Relaxed structures from a DFT study of interstitial Au in As2Te3 (C2/m)

They can include metastable forms and reference structures, such as a clean host or a free molecule. Learned potentials proposed many of the starting structures, and made any amorphous part.

A periodic cell (40 As, 1 Au and 60 Te atoms, net moment 1 μB), relaxed in r2SCAN+rVV10:
101
Lattice="-14.6132 0 -0.0479 -6.4507 10.0542 -9.9761 -6.4507 -10.0542 -9.9761" pbc="T T T"
Te -14.799 -0.022 -19.63
As -17.364 0.004 -18.557
Te -12.738 -1.936 -17.331
Te -19.932 -0.019 -17.093
Te -12.63 2.012 -17.093
Te -16.363 -2.013 -16.604
Te -23.747 -0.057 -16.638
Te -16.445 2.017 -16.626
As -12.736 -4.01 -15.702
As -11.597 -0.041 -15.65
As -18.885 2.007 -15.607
As -11.526 4.012 -15.564
As -18.788 -2.007 -15.545
Au -10.374 -4.007 -14.961
As -15.248 -4.044 -14.439
As -15.115 -0.017 -14.408
As -22.409 1.983 -14.394
As -15.069 3.993 -14.388
As -22.437 -1.996 -14.253
Te -17.556 -0.011 -13.398
Te -17.517 4.023 -13.379
Te -17.719 -4.028 -13.287
Te -10.234 1.976 -13.335
Te -10.23 6.031 -13.334
Te -10.261 -6.083 -13.176
Te -10.261 -1.938 -13.174
Te -14.069 -6.019 -12.914
Te -14.068 -2.04 -12.93
Te -14.009 1.994 -12.875
Te -21.33 4.005 -12.912
Te -13.989 6.023 -12.908
Te -21.362 -4.022 -12.764
Te -21.296 0.009 -12.839
As -16.608 6.013 -11.494
As -16.653 -6.026 -11.424
As -16.673 -2.041 -11.427
As -16.623 1.987 -11.436
As -9.315 4.015 -11.415
As -9.304 8.017 -11.402
As -9.279 -8.086 -11.304
As -9.34 -4.029 -11.291
As -9.271 0.032 -11.281
Te -19.166 1.983 -10.379
Te -19.123 6.025 -10.403
Te -11.862 -8.065 -10.301
Te -19.173 -6.036 -10.287
Te -11.9 -4.019 -10.275
Te -19.178 -1.999 -10.275
Te -11.855 0.028 -10.295
Te -11.85 4.048 -10.302
Te -11.845 8.02 -10.298
Te -15.612 3.982 -9.78
Te -15.63 8.076 -9.762
Te -15.669 -8.039 -9.71
Te -15.666 -4.022 -9.709
Te -15.662 -0.006 -9.718
Te -8.297 6.029 -9.726
Te -8.364 -6.032 -9.6
Te -8.363 -2.004 -9.591
Te -8.356 2.04 -9.637
As -18.206 -8.081 -8.632
As -10.934 -6.02 -8.562
As -18.192 -4.016 -8.58
As -18.201 0.064 -8.63
As -10.923 2.026 -8.585
As -18.096 4.113 -8.62
As -10.86 6.039 -8.558
As -18.109 7.971 -8.618
As -10.931 -2.004 -8.546
Te -6.238 3.966 -7.369
Te -13.52 -6.027 -7.14
Te -6.162 -4.008 -7.08
Te -13.523 -1.999 -7.14
Te -6.17 0.031 -7.094
Te -13.486 2.045 -7.113
Te -13.355 6.031 -7.129
Te -16.895 6.028 -7.041
Te -17.257 -6.053 -6.656
Te -10.013 -4.022 -6.657
Te -17.279 2.07 -6.66
Te -17.253 -1.992 -6.644
Te -10.001 0 -6.647
Te -9.909 4.023 -6.634
As -5.114 2.077 -5.65
As -12.451 -4.011 -5.631
As -5.073 -1.976 -5.579
As -12.438 0.023 -5.625
As -12.334 4.033 -5.574
As -15.966 -4.033 -4.464
As -8.626 -2.008 -4.414
As -15.961 0.006 -4.423
As -8.662 2.002 -4.421
As -15.968 3.992 -4.271
Te -11.074 -2.014 -3.403
Te -3.785 0.039 -3.359
Te -11.101 2.021 -3.42
Te -14.874 -2.013 -2.95
Te -7.563 -0.006 -2.9
Te -14.849 1.991 -2.852
As -10.178 -0.005 -1.458
Te -12.714 0.015 -0.401

A periodic cell (20 As, 1 Au and 30 Te atoms, charge +4, net moment 1 μB), relaxed in HSE06:
51
Lattice="-0.8559 0 9.9521 7.3066 -10.0542 0.0239 7.3066 10.0542 0.0239" pbc="T T T"
Te 5.49 -5.988 0.32
Te 5.23 -2.03 0.318
Te 5.564 1.812 0.325
Te 12.719 0.047 0.394
Te 5.438 5.99 0.365
As 2.594 -2.054 1.356
As 10.232 -0.002 1.365
As 2.957 1.865 1.408
As 10.308 4.08 1.441
As 10.236 -4.091 1.53
Au 7.32 -1.639 2.076
Te 6.897 0.906 2.555
Te 7.479 7.995 2.798
Te 7.691 -8.081 2.872
Te 7.627 -4.194 2.91
Te 7.771 4.099 3.017
Te 3.809 -3.929 3.273
Te 3.933 3.93 3.302
Te 3.616 -0.112 3.359
Te 11.302 2.072 3.436
Te 11.011 -2.081 3.506
As 8.538 -2.209 4.269
As 1.183 -0.096 4.296
As 8.708 6.183 4.341
As 8.984 -6.438 4.544
As 9.007 2.371 4.6
As 5.136 -6.065 5.514
As 12.458 -0.003 5.626
As 5.071 2.006 5.634
As 5.226 6.033 5.636
As 5.106 -2.039 5.67
Te 2.557 1.993 6.511
Te 9.954 4.027 6.51
Te 2.656 -2.036 6.636
Te 10.087 -4.048 6.73
Te 10.072 -0.041 6.718
Te 6.215 -8.003 6.996
Te 6.115 -4.048 7.107
Te 6.094 0.022 7.113
Te 6.214 3.952 7.054
Te 6.242 8.03 7.096
As 3.519 -0.188 8.522
As 10.932 1.935 8.505
As 3.686 -4.071 8.645
As 11.075 -1.988 8.648
As 3.527 4.238 8.559
Te 1.002 0.005 9.642
Te 8.426 -6.019 9.733
Te 8.507 -1.993 9.703
Te 8.498 1.986 9.682
Te 8.365 5.895 9.674

A periodic cell (20 As, 1 Au and 30 Te atoms, charge +3), relaxed in HSE06:
51
Lattice="-0.8559 0 9.9521 7.3066 -10.0542 0.0239 7.3066 10.0542 0.0239" pbc="T T T"
Te 5.261 -2.026 0.264
Te 5.538 -5.982 0.35
Te 12.643 0.061 0.429
Te 5.511 1.784 0.357
Te 5.4 6.018 0.389
As 10.118 0.079 1.333
As 2.665 -2.091 1.409
As 2.926 1.82 1.444
As 10.174 -4.129 1.523
As 10.361 4.084 1.493
Au 7.188 -1.692 2.163
Te 7.059 0.91 2.459
Te 7.553 7.994 2.844
Te 7.663 -8.129 2.892
Te 7.584 -4.239 2.875
Te 7.789 4.13 3.01
Te 3.836 -3.942 3.305
Te 3.668 -0.027 3.344
Te 3.874 3.951 3.299
Te 11.297 2.085 3.436
Te 10.936 -2.064 3.554
As 8.493 -2.29 4.299
As 1.27 -0.094 4.342
As 8.743 6.154 4.387
As 8.928 -6.47 4.548
As 9 2.403 4.599
As 5.16 -6.09 5.515
As 12.522 -0.043 5.607
As 5.069 2.02 5.603
As 5.212 6.049 5.593
As 5.116 -2.037 5.675
Te 2.554 2.025 6.504
Te 9.964 4.03 6.502
Te 2.66 -2.025 6.603
Te 10.101 -4.049 6.719
Te 10.123 -0.03 6.684
Te 6.266 -8.026 6.969
Te 6.22 3.971 7.015
Te 6.142 -4.049 7.09
Te 6.084 0.043 7.09
Te 6.277 8.018 7.051
As 3.464 -0.187 8.503
As 10.942 1.871 8.488
As 3.532 4.273 8.585
As 3.715 -4.119 8.685
As 10.996 -1.977 8.668
Te 8.515 2.036 9.62
Te 8.386 -5.941 9.683
Te 8.485 -1.956 9.664
Te 0.99 -0.037 9.666
Te 8.407 5.916 9.711

A periodic cell (20 As, 1 Au and 30 Te atoms, charge +2, net moment 1 μB), relaxed in HSE06:
51
Lattice="-0.8559 0 9.9521 7.3066 -10.0542 0.0239 7.3066 10.0542 0.0239" pbc="T T T"
Te 5.503 -2.047 0.329
Te 5.383 2.038 0.311
Te 5.396 6.135 0.307
Te 5.386 -6.049 0.383
Te 12.644 0.013 0.363
As 10.221 -3.856 1.337
As 10.099 0.104 1.258
As 2.842 1.894 1.262
As 10.176 3.975 1.382
As 3.126 -2.136 1.477
Te 7.352 -0.013 2.628
Te 7.472 -4.067 2.736
Te 7.462 4.078 2.698
Te 7.611 -8.046 2.863
Te 7.669 8.058 2.865
Te 3.768 -4.114 3.349
Te 10.777 -1.886 3.305
Te 3.828 -0.002 3.409
Te 10.813 1.986 3.374
Te 3.757 3.979 3.404
As 8.324 1.989 4.117
As 8.312 -1.989 4.173
As 8.619 5.968 4.245
As 8.55 -5.981 4.26
As 1.397 0.044 4.318
Au 5.766 7.582 4.693
As 4.701 5.42 5.422
As 5.249 -2.017 5.747
As 5.183 1.848 5.729
As 5.471 -5.997 5.86
As 12.839 0.249 5.912
Te 10.303 0.095 6.536
Te 10.267 4.034 6.59
Te 9.826 -4.035 6.678
Te 2.796 -2.017 6.654
Te 2.747 1.98 6.676
Te 6.171 3.934 7.043
Te 6.289 -3.943 7.307
Te 6.248 -0.062 7.251
Te 6.355 8.237 7.265
Te 6.408 -7.855 7.507
As 10.996 -1.938 8.441
As 3.609 -0.049 8.542
As 3.605 -4.079 8.567
As 10.962 2.04 8.564
As 3.579 3.985 8.618
Te 8.415 -1.996 9.532
Te 8.4 2.101 9.492
Te 8.396 -6.062 9.692
Te 1.115 -0.079 9.652
Te 8.43 6.075 9.662

A periodic cell (20 As, 1 Au and 30 Te atoms, charge +1), relaxed in HSE06:
51
Lattice="-0.8559 0 9.9521 7.3066 -10.0542 0.0239 7.3066 10.0542 0.0239" pbc="T T T"
Te 12.623 -0.051 0.35
Te 5.351 6.002 0.332
Te 5.586 -6.049 0.371
Te 5.331 -1.978 0.357
Te 5.354 2.041 0.358
Au 8.515 4.052 0.734
As 2.804 -1.91 1.316
As 10.099 -0.107 1.325
As 2.857 2.029 1.409
As 10.181 -4.063 1.452
As 10.803 4.017 1.916
Te 7.419 -8.047 2.638
Te 7.437 -4.03 2.664
Te 7.479 0.065 2.831
Te 7.456 7.959 2.793
Te 7.396 4.022 3.134
Te 10.888 -2.024 3.418
Te 3.539 -0.019 3.416
Te 3.557 4.007 3.404
Te 3.784 -3.932 3.474
Te 11.103 1.918 3.5
As 1.058 0.009 4.147
As 8.366 -6.047 4.153
As 8.416 -2.041 4.19
As 8.607 1.941 4.384
As 8.586 6.095 4.366
As 5.289 -6.036 5.809
As 5.392 -2.031 5.793
As 12.622 0.008 5.773
As 5.294 1.999 5.804
As 5.223 6.014 5.763
Te 10.068 -4.045 6.626
Te 2.91 -2.021 6.551
Te 10.153 0.013 6.569
Te 2.818 1.994 6.588
Te 10.116 4.029 6.645
Te 6.251 8.024 7.211
Te 6.287 -8.056 7.253
Te 6.307 -4.043 7.291
Te 6.32 -0.001 7.277
Te 6.24 4.03 7.272
As 3.512 -3.924 8.49
As 10.832 1.921 8.534
As 3.518 4.005 8.506
As 10.906 -2.092 8.612
As 3.643 0.06 8.613
Te 8.29 1.766 9.429
Te 8.267 6.306 9.389
Te 8.347 -6.05 9.641
Te 8.377 -2.073 9.644
Te 1.1 0.04 9.604

A periodic cell (20 As, 1 Au and 30 Te atoms, net moment 1 μB), relaxed in HSE06:
51
Lattice="-0.8559 0 9.9521 7.3066 -10.0542 0.0239 7.3066 10.0542 0.0239" pbc="T T T"
Te 5.364 -6.012 0.32
Te 5.447 -2.003 0.316
Te 12.712 0.038 0.389
Te 5.297 2.011 0.387
Te 5.383 6.083 0.404
As 2.747 1.978 1.245
As 10.161 3.982 1.335
As 10.171 -3.892 1.351
As 10.222 0.026 1.362
As 3.111 -2.04 1.532
Te 7.357 -3.961 2.577
Te 7.381 0.035 2.609
Te 7.433 -8.052 2.732
Te 7.489 4.056 2.725
Te 7.606 8.049 2.808
Te 3.769 -4.052 3.321
Te 3.519 4.056 3.29
Te 10.777 -1.989 3.393
Te 3.691 0.062 3.365
Te 10.88 1.98 3.398
As 8.363 -5.958 4.094
As 8.25 -1.982 4.111
As 8.398 1.987 4.136
As 1.248 0.069 4.217
As 8.62 5.979 4.242
Au 5.902 7.266 4.724
As 4.922 5.111 5.508
As 5.374 -5.988 5.835
As 5.235 -1.984 5.761
As 12.859 0.199 5.892
As 5.45 2.021 5.961
Te 2.758 -1.965 6.596
Te 10.335 0.015 6.552
Te 2.931 2.049 6.605
Te 10.191 4.031 6.595
Te 10.103 -4.052 6.681
Te 6.435 8.221 7.227
Te 6.255 -3.94 7.27
Te 6.294 -0.107 7.337
Te 6.391 -7.858 7.434
Te 6.379 3.94 7.512
As 11.046 -2.009 8.431
As 3.548 -4.041 8.548
As 3.539 0.043 8.515
As 10.961 1.993 8.572
As 3.611 4.041 8.664
Te 8.469 -1.967 9.498
Te 8.368 -5.998 9.599
Te 1.052 -0.012 9.585
Te 8.414 2.011 9.555
Te 8.393 6.057 9.673

A periodic cell (20 As, 1 Au and 30 Te atoms, charge -1), relaxed in HSE06:
51
Lattice="-0.8559 0 9.9521 7.3066 -10.0542 0.0239 7.3066 10.0542 0.0239" pbc="T T T"
Te 5.531 6.053 0.2
Te 5.399 -6.038 0.288
Te 5.415 -1.993 0.297
Te 12.724 0.021 0.342
Te 5.455 2.024 0.334
As 10.188 0.041 1.329
As 2.914 2.004 1.318
As 10.385 -4.019 1.487
As 2.995 -2.099 1.475
As 10.282 4.14 1.501
Te 7.485 3.96 2.681
Te 7.471 8.141 2.664
Te 7.702 -7.956 2.903
Te 7.899 -4.017 2.924
Te 7.682 -0.063 2.906
Te 4.204 -4.019 3.002
Te 11.314 -1.97 3.404
Te 3.774 -0.068 3.404
Te 11.08 2.094 3.409
Te 4.017 4.012 3.375
As 1.311 -0.025 4.203
As 8.628 2.048 4.237
As 7.422 6.056 4.275
As 8.911 -6.032 4.403
As 8.894 -1.986 4.39
Au 2.54 -3.951 5.008
As 4.951 6.062 5.376
As 12.469 0.048 5.692
As 5.214 1.991 5.685
As 5.005 -6.039 5.789
As 4.971 -1.988 5.793
Te 10.027 0.019 6.573
Te 2.771 2.016 6.553
Te 9.778 -4.011 6.812
Te 2.561 -1.907 6.809
Te 9.884 3.963 6.79
Te 6.149 4.108 6.986
Te 6.13 8.008 6.982
Te 6.207 -8.003 7.171
Te 6.06 -4.005 7.181
Te 6.235 -0.024 7.171
As 3.617 4.123 8.429
As 10.916 -2.065 8.493
As 3.494 -4.016 8.567
As 3.7 0.077 8.699
As 10.954 1.976 8.694
Te 1.132 0.098 9.641
Te 8.461 -2.052 9.749
Te 8.399 1.944 9.657
Te 8.349 6.046 9.714
Te 8.481 -5.979 9.753

A periodic cell (20 As, 1 Au and 30 Te atoms, charge +4, net moment 1 μB), relaxed in DD-RSH-CAM:
51
Lattice="-0.8559 0 9.9521 7.3066 -10.0542 0.0239 7.3066 10.0542 0.0239" pbc="T T T"
Te 5.492 -5.992 0.311
Te 5.229 -2.041 0.331
Te 5.573 1.81 0.311
Te 12.754 0.055 0.401
Te 5.456 5.975 0.368
As 2.592 -2.046 1.355
As 10.252 -0.007 1.364
As 2.93 1.878 1.416
As 10.286 4.076 1.446
As 10.232 -4.089 1.517
Au 7.358 -1.626 2.07
Te 6.864 0.931 2.595
Te 7.467 7.991 2.816
Te 7.676 -8.063 2.863
Te 7.641 -4.222 2.933
Te 7.772 4.09 3.023
Te 3.831 -3.926 3.272
Te 3.953 3.933 3.301
Te 3.605 -0.097 3.369
Te 11.328 2.061 3.435
Te 11.035 -2.094 3.516
As 8.555 -2.229 4.297
As 1.161 -0.084 4.312
As 8.721 6.176 4.364
As 8.985 -6.412 4.54
As 9.008 2.341 4.599
As 5.121 -6.066 5.498
As 5.102 -2.033 5.64
As 12.45 0.006 5.611
As 5.066 2.012 5.625
As 5.229 6.033 5.626
Te 2.553 1.99 6.531
Te 9.929 4.022 6.518
Te 2.645 -2.035 6.621
Te 10.082 -4.05 6.713
Te 10.057 -0.046 6.715
Te 6.213 -7.995 7
Te 6.114 -4.041 7.088
Te 6.098 0.021 7.108
Te 6.207 3.947 7.081
Te 6.243 8.032 7.097
As 3.535 -0.181 8.521
As 10.948 1.954 8.507
As 3.529 4.217 8.546
As 3.675 -4.062 8.624
As 11.102 -1.996 8.655
Te 0.986 0.014 9.629
Te 8.398 -6.012 9.727
Te 8.507 -2.003 9.688
Te 8.491 1.979 9.682
Te 8.344 5.891 9.666

A periodic cell (20 As, 1 Au and 30 Te atoms, charge +3), relaxed in DD-RSH-CAM:
51
Lattice="-0.8559 0 9.9521 7.3066 -10.0542 0.0239 7.3066 10.0542 0.0239" pbc="T T T"
Te 5.508 -6.001 0.303
Te 5.245 -2.025 0.297
Te 5.544 1.803 0.33
Te 12.722 0.048 0.413
Te 5.425 5.98 0.373
As 2.664 -2.04 1.421
As 10.214 0.025 1.364
As 2.89 1.872 1.422
As 10.19 -4.108 1.497
As 10.3 4.065 1.453
Au 7.329 -1.648 2.082
Te 6.933 0.927 2.562
Te 7.65 -8.085 2.86
Te 7.62 -4.238 2.916
Te 7.521 7.974 2.855
Te 7.797 4.092 3.023
Te 3.887 -3.941 3.306
Te 3.912 3.935 3.27
Te 3.627 -0.023 3.361
Te 11.361 2.058 3.448
Te 11.017 -2.108 3.529
As 8.551 -2.251 4.296
As 1.207 -0.082 4.336
As 8.773 6.151 4.39
As 8.95 -6.421 4.524
As 9.031 2.341 4.597
As 5.139 -6.059 5.523
As 5.081 -2.055 5.612
As 12.454 0.017 5.59
As 5.053 2.027 5.624
As 5.248 6.036 5.634
Te 2.539 2.016 6.54
Te 9.933 4.013 6.532
Te 2.634 -2.032 6.598
Te 10.096 -4.059 6.697
Te 10.069 -0.05 6.689
Te 6.229 -8.007 7.003
Te 6.129 -4.02 7.088
Te 6.077 0.026 7.078
Te 6.202 3.944 7.096
Te 6.251 8.035 7.095
As 3.5 -0.171 8.501
As 10.95 1.934 8.501
As 3.673 -4.076 8.642
As 3.505 4.218 8.555
As 11.072 -1.991 8.656
Te 0.974 -0.037 9.645
Te 8.341 -5.966 9.673
Te 8.487 -1.963 9.673
Te 8.504 2 9.664
Te 8.374 5.908 9.706

A periodic cell (20 As, 1 Au and 30 Te atoms, charge +2, net moment 1 μB), relaxed in DD-RSH-CAM:
51
Lattice="-0.8559 0 9.9521 7.3066 -10.0542 0.0239 7.3066 10.0542 0.0239" pbc="T T T"
Te 5.525 -2.053 0.322
Te 5.386 2.036 0.325
Te 5.403 6.136 0.318
Te 5.4 -6.047 0.394
Te 12.645 0.014 0.384
As 10.077 0.098 1.27
As 2.819 1.899 1.276
As 10.201 -3.868 1.353
As 10.163 3.978 1.387
As 3.127 -2.122 1.476
Te 7.329 -0.004 2.615
Te 7.452 -4.079 2.719
Te 7.455 4.087 2.688
Te 7.701 8.067 2.828
Te 7.6 -8.061 2.861
Te 10.749 -1.875 3.316
Te 3.786 -4.122 3.36
Te 3.855 0.01 3.413
Te 10.812 1.986 3.389
Te 3.767 3.975 3.384
As 8.305 1.994 4.124
As 8.274 -1.994 4.174
As 8.624 5.981 4.249
As 8.547 -5.987 4.259
As 1.407 0.039 4.328
Au 5.781 7.591 4.677
As 4.708 5.428 5.433
As 5.244 -2.011 5.723
As 5.192 1.862 5.722
As 5.481 -6.008 5.849
As 12.868 0.23 5.918
Te 10.313 0.097 6.524
Te 2.782 -2.02 6.644
Te 10.262 4.024 6.574
Te 9.811 -4.037 6.682
Te 2.738 1.982 6.667
Te 6.178 3.952 7.08
Te 6.256 -0.058 7.248
Te 6.292 -3.942 7.302
Te 6.371 8.199 7.296
Te 6.424 -7.867 7.521
As 11.002 -1.936 8.449
As 3.629 -0.042 8.538
As 3.617 -4.079 8.557
As 10.973 2.04 8.568
As 3.591 3.989 8.614
Te 8.401 -1.993 9.521
Te 8.384 2.106 9.478
Te 1.11 -0.092 9.649
Te 8.379 -6.055 9.681
Te 8.417 6.079 9.657

A periodic cell (20 As, 1 Au and 30 Te atoms, charge +1), relaxed in DD-RSH-CAM:
51
Lattice="-0.8559 0 9.9521 7.3066 -10.0542 0.0239 7.3066 10.0542 0.0239" pbc="T T T"
Te 5.362 5.999 0.336
Te 5.612 -6.047 0.367
Te 5.345 -1.98 0.366
Te 12.636 -0.05 0.36
Te 5.365 2.044 0.364
Au 8.48 4.055 0.738
As 2.795 -1.915 1.328
As 10.089 -0.103 1.338
As 2.845 2.027 1.411
As 10.168 -4.062 1.453
As 10.801 4.017 1.904
Te 7.41 -8.044 2.634
Te 7.43 -4.031 2.662
Te 7.473 0.073 2.826
Te 7.448 7.952 2.787
Te 7.369 4.021 3.168
Te 10.895 -2.021 3.422
Te 3.542 -0.02 3.421
Te 3.566 4.006 3.419
Te 3.793 -3.925 3.477
Te 11.116 1.911 3.499
As 8.361 -6.047 4.17
As 8.408 -2.037 4.199
As 1.046 0.006 4.153
As 8.607 1.938 4.408
As 8.582 6.097 4.389
As 5.219 6.015 5.745
As 5.292 -6.038 5.794
As 5.408 -2.029 5.78
As 12.631 0.006 5.759
As 5.297 1.998 5.79
Te 2.913 -2.015 6.539
Te 10.053 -4.042 6.618
Te 10.15 0.006 6.558
Te 2.808 1.99 6.58
Te 10.105 4.029 6.637
Te 6.258 8.018 7.214
Te 6.29 -8.055 7.26
Te 6.311 -4.047 7.298
Te 6.332 0.004 7.284
Te 6.243 4.032 7.274
As 3.534 -3.924 8.491
As 10.852 1.921 8.532
As 3.532 4.006 8.503
As 10.914 -2.089 8.606
As 3.652 0.057 8.606
Te 8.288 1.76 9.417
Te 8.265 6.317 9.372
Te 8.335 -6.049 9.627
Te 8.364 -2.077 9.64
Te 1.087 0.042 9.599

A periodic cell (20 As, 1 Au and 30 Te atoms, net moment 1 μB), relaxed in DD-RSH-CAM with forces of up to 0.13 eV/Å left:
51
Lattice="-0.8559 0 9.9521 7.3066 -10.0542 0.0239 7.3066 10.0542 0.0239" pbc="T T T"
Te 5.38 -6.013 0.331
Te 5.47 -2 0.306
Te 12.726 0.037 0.402
Te 5.304 2.012 0.399
Te 5.394 6.082 0.423
As 2.733 1.977 1.252
As 10.154 3.982 1.35
As 10.152 -3.898 1.362
As 10.212 0.027 1.367
As 3.113 -2.033 1.525
Te 7.329 -3.958 2.562
Te 7.37 0.038 2.602
Te 7.423 -8.056 2.728
Te 7.476 4.06 2.713
Te 7.629 8.061 2.773
Te 3.795 -4.062 3.329
Te 3.521 4.044 3.279
Te 10.736 -1.981 3.408
Te 3.707 0.076 3.375
Te 10.89 1.977 3.415
As 8.349 -5.951 4.095
As 8.199 -1.983 4.125
As 8.388 1.993 4.142
As 1.251 0.065 4.229
As 8.627 5.989 4.237
Au 5.897 7.266 4.711
As 4.926 5.091 5.512
As 5.239 -1.981 5.731
As 5.382 -5.997 5.82
As 12.88 0.179 5.893
As 5.464 2.044 5.957
Te 10.34 0.015 6.539
Te 2.756 -1.968 6.581
Te 2.924 2.058 6.594
Te 10.184 4.023 6.591
Te 10.093 -4.052 6.67
Te 6.258 -3.937 7.263
Te 6.298 -0.105 7.327
Te 6.458 8.203 7.266
Te 6.41 -7.873 7.44
Te 6.401 3.952 7.546
As 11.048 -2.01 8.448
As 3.562 -4.041 8.542
As 3.551 0.049 8.512
As 10.968 1.991 8.565
As 3.618 4.042 8.664
Te 8.444 -1.964 9.493
Te 8.403 2.009 9.548
Te 8.355 -5.989 9.594
Te 1.04 -0.025 9.578
Te 8.386 6.061 9.669

A periodic cell (20 As, 1 Au and 30 Te atoms, charge -1), relaxed in DD-RSH-CAM:
51
Lattice="-0.8559 0 9.9521 7.3066 -10.0542 0.0239 7.3066 10.0542 0.0239" pbc="T T T"
Te 5.544 6.052 0.213
Te 5.413 -6.037 0.3
Te 5.428 -1.994 0.31
Te 5.46 2.034 0.344
Te 12.73 0.013 0.355
As 10.168 0.04 1.343
As 2.896 2.006 1.332
As 10.372 -4.019 1.487
As 2.981 -2.09 1.466
As 10.269 4.13 1.493
Te 7.479 3.95 2.68
Te 7.465 8.151 2.66
Te 7.694 -7.948 2.907
Te 7.899 -4.018 2.936
Te 7.674 -0.071 2.91
Te 4.245 -4.019 2.987
Te 11.328 -1.964 3.401
Te 3.792 -0.06 3.405
Te 11.099 2.087 3.408
Te 4.031 4.007 3.374
As 1.316 -0.014 4.218
As 8.635 2.037 4.255
As 7.401 6.057 4.273
As 8.921 -6.029 4.436
As 8.903 -1.988 4.42
Au 2.543 -3.953 4.991
As 4.931 6.061 5.349
As 12.465 0.04 5.679
As 5.212 1.999 5.673
As 5 -6.048 5.771
As 4.966 -1.978 5.774
Te 10.008 0.02 6.575
Te 2.754 2.013 6.554
Te 9.748 -4.011 6.811
Te 2.545 -1.887 6.816
Te 9.867 3.943 6.795
Te 6.156 4.115 6.988
Te 6.134 8.002 6.982
Te 6.216 -8.003 7.168
Te 6.062 -4.004 7.173
Te 6.244 -0.027 7.168
As 3.635 4.116 8.437
As 10.932 -2.06 8.499
As 3.511 -4.016 8.561
As 3.717 0.074 8.685
As 10.971 1.979 8.681
Te 1.128 0.084 9.637
Te 8.469 -5.978 9.74
Te 8.448 -2.054 9.736
Te 8.393 1.962 9.654
Te 8.342 6.046 9.704

A periodic cell (20 As and 30 Te atoms), relaxed in HSE06:
50
Lattice="-0.8559 0 9.9521 7.3066 -10.0542 0.0239 7.3066 10.0542 0.0239" pbc="T T T"
Te 5.4 -6.022 0.318
Te 5.396 -2.006 0.311
Te 12.717 0.006 0.346
Te 5.396 2.01 0.308
Te 5.407 6.035 0.313
As 10.233 -4.004 1.426
As 2.917 -2.012 1.385
As 10.22 0.001 1.403
As 2.908 2.017 1.398
As 10.22 4.016 1.427
Te 7.598 -8.038 2.819
Te 7.577 -4.013 2.786
Te 7.568 0.005 2.757
Te 7.575 4.034 2.763
Te 7.593 8.056 2.811
Te 3.766 0.006 3.347
Te 3.741 -4.024 3.35
Te 11.04 -1.997 3.375
Te 11.025 2.017 3.385
Te 3.761 4.037 3.353
As 8.592 -1.999 4.234
As 8.571 2.014 4.218
As 8.628 -6.023 4.257
As 1.337 0.002 4.253
As 8.605 6.038 4.251
As 5.222 -6.031 5.738
As 5.177 -2.01 5.719
As 5.181 2.015 5.722
As 5.21 6.033 5.734
As 12.549 0.009 5.768
Te 10.07 -4 6.616
Te 2.735 -2.015 6.592
Te 10.104 0.01 6.623
Te 2.74 2.026 6.598
Te 10.088 4.017 6.631
Te 6.248 -8.031 7.211
Te 6.224 -4.008 7.184
Te 6.207 0 7.173
Te 6.22 4.018 7.184
Te 6.242 8.043 7.199
As 3.577 -4.041 8.553
As 10.905 -2.002 8.576
As 3.579 0.003 8.564
As 10.908 2.014 8.594
As 3.581 4.028 8.561
Te 1.094 0.005 9.65
Te 8.415 2.015 9.648
Te 8.409 -6.019 9.667
Te 8.414 -2.001 9.652
Te 8.401 6.029 9.664

A periodic cell (20 As, 1 Au and 30 Te atoms, charge +3), relaxed in HSE06:
51
Lattice="-0.8559 0 9.9521 7.3066 -10.0542 0.0239 7.3066 10.0542 0.0239" pbc="T T T"
Te 5.507 -5.992 0.314
Te 5.25 -2.021 0.279
Te 5.53 1.794 0.346
Te 12.677 0.045 0.413
Te 5.407 5.999 0.372
As 2.675 -2.057 1.432
As 10.174 0.044 1.352
As 2.919 1.847 1.427
As 10.191 -4.115 1.506
As 10.327 4.071 1.463
Au 7.27 -1.671 2.105
Te 6.983 0.911 2.514
Te 7.541 7.98 2.839
Te 7.666 -8.108 2.872
Te 7.607 -4.223 2.9
Te 7.797 4.111 3.019
Te 3.868 -3.946 3.306
Te 3.892 3.932 3.278
Te 3.639 -0.026 3.358
Te 11.325 2.072 3.442
Te 10.995 -2.094 3.528
As 8.538 -2.248 4.274
As 1.228 -0.093 4.33
As 8.766 6.156 4.375
As 8.948 -6.455 4.536
As 9.021 2.375 4.598
As 5.145 -6.065 5.534
As 5.085 -2.044 5.646
As 12.471 -0.009 5.602
As 5.061 2.023 5.627
As 5.229 6.04 5.629
Te 2.546 2.021 6.522
Te 9.95 4.018 6.525
Te 2.642 -2.022 6.61
Te 10.098 -4.058 6.714
Te 10.088 -0.045 6.693
Te 6.237 -8.017 6.987
Te 6.132 -4.028 7.088
Te 6.076 0.031 7.082
Te 6.209 3.954 7.063
Te 6.253 8.031 7.08
As 3.485 -0.177 8.505
As 10.936 1.907 8.493
As 3.507 4.248 8.564
As 3.687 -4.088 8.662
As 11.039 -1.983 8.651
Te 8.514 2.009 9.649
Te 8.371 -5.958 9.681
Te 8.492 -1.961 9.676
Te 0.993 -0.048 9.664
Te 8.399 5.918 9.717

A periodic cell (20 As, 1 Au and 30 Te atoms, charge +3), relaxed in DD-RSH-CAM:
51
Lattice="-0.8559 0 9.9521 7.3066 -10.0542 0.0239 7.3066 10.0542 0.0239" pbc="T T T"
Te 5.252 -2.023 0.263
Te 5.52 1.806 0.336
Te 5.544 -5.986 0.352
Te 12.669 0.06 0.441
Te 5.414 6.005 0.393
As 10.12 0.082 1.347
As 2.655 -2.079 1.392
As 2.899 1.841 1.429
As 10.163 -4.12 1.522
As 10.339 4.078 1.499
Au 7.203 -1.693 2.182
Te 7.072 0.916 2.466
Te 7.665 -8.115 2.875
Te 7.589 -4.273 2.903
Te 7.536 7.999 2.854
Te 7.788 4.114 3.008
Te 3.862 -3.935 3.299
Te 3.679 -0.023 3.338
Te 3.899 3.947 3.289
Te 11.316 2.076 3.441
Te 10.947 -2.062 3.564
As 8.501 -2.308 4.345
As 1.275 -0.091 4.355
As 8.755 6.157 4.394
As 8.927 -6.433 4.535
As 8.991 2.358 4.602
As 5.155 -6.092 5.503
As 12.511 -0.036 5.61
As 5.064 2.016 5.597
As 5.206 6.055 5.586
As 5.121 -2.048 5.656
Te 2.544 2.021 6.522
Te 9.942 4.033 6.503
Te 2.649 -2.032 6.59
Te 10.079 -4.056 6.719
Te 10.104 -0.026 6.685
Te 6.266 -8.016 6.985
Te 6.205 3.971 7.034
Te 6.157 -4.045 7.094
Te 6.098 0.033 7.083
Te 6.278 8.014 7.067
As 3.484 -0.156 8.491
As 10.963 1.897 8.501
As 3.537 4.235 8.574
As 3.714 -4.116 8.658
As 11.023 -1.984 8.675
Te 0.975 -0.029 9.643
Te 8.504 2.034 9.612
Te 8.355 -5.939 9.668
Te 8.476 -1.953 9.666
Te 8.391 5.904 9.694
